* B11 TiAu (P4/nmm), Ag substituting for Au, 12.5% Ag: r²SCAN+SOC density of states within about 0.4 eV of the Fermi energy 0.539 states/eV per atom
* Sr1 Te3 (P-421m, tetragonal), (1 0 0) facet, 15.5 Å film: DFT-HSE06 calculated energy gap 1.48 eV
* Al4 Cu4 In3 Sc4 Sn1 (Immm, orthorhombic): DFT-PBEsol mean atomic volume 17.4 A^3/atom
* Ag3 Ba2 In4 Li1 (P-4m2, tetragonal): TM density of states within about 0.4 eV of the Fermi energy 0.675 states/eV per atom
* Al3 Ge2 La1 (P63/mmc, hexagonal), Cd(Al) defect (7-fold site), 1 in 18: DFT-PBEsol density of states within about 0.4 eV of the Fermi energy 0.465 states/eV per atom
* Al3 In1 Sb4 (R3m, rhombohedral), (11-20) facet, 4.4 Å film: DFT-HSE06 electron affinity 3.49 eV
* Cu1 Ru1 Ta1 (I4mm, tetragonal), Pt(Ru) defect, 1 in 9: DFT-r2SCAN unit cell dimension a 3.243 angstrom, c lattice constant 8.297 angstrom, ⟨d⟩ from the doped site to its 10 NNs 2.704 angstrom, ΔV/V (per-atom volumes) 0.504 %
* Br1 H1 I1 Y1 (P-6m2, hexagonal): rev-vdW-DF2 unit cell dimension a 3.895 angstrom, c lattice constant 14.67 angstrom
* α-PbO2-type GeO2, Ru(Ge) defect, 1 in 8: DD-r²SCANH calculated largest energy gap near the Fermi level 3.156 eV, calculated occupied-unoccupied gap 3.156 eV, total spin magnetic moment of the cell 2 Bohr magnetons, largest on-site spin moment 1.618 Bohr magnetons [experiment: undoped GeO2 (rutile, P42/mnm): band gap 4.68 eV (10 K, optical absorption)]
* L12 Ni3Fe (Pm-3m), (311) surface, 4.2 Å film: SevenNet-l3i5 (machine-learned potential) specific surface energy 1.98 J m-2
* Cd1 Se3 Zn2 (P21/m, monoclinic), 2D form, 1 layer: optPBE-vdW calculated energy gap 1.99 eV
* Ge3 Ni1 Pd4 Pt1 (P1, triclinic): r²SCAN+SOC density of states within about 0.4 eV of the Fermi energy 0.258 states/eV per atom
* Mo1 Nb4 (I4/m, tetragonal), (1 1 0) facet, 10.3 Å film: DFT-PBEsol specific surface energy 2.69 J m-2
* gersdorffite-P213 (NiAsS), S(As)^{0} defect, 24-atom cell: rVV10 density of states within about 0.4 eV of the Fermi energy 0.531 states/eV per atom
* orthorhombic SrCuO2, Lu(Sr) defect, 1 in 8: DFT-HSE06 (remark: doubtful: the cells may differ in a second way, such as a distortion that only some of them made, so their differences needn't come from the stated change) density of states within about 0.4 eV of the Fermi energy 0.112 states/eV per atom
* Y2Co2Zn (Immm), (100) surface, 6.1 Å film: HISS electron work function 3.38 eV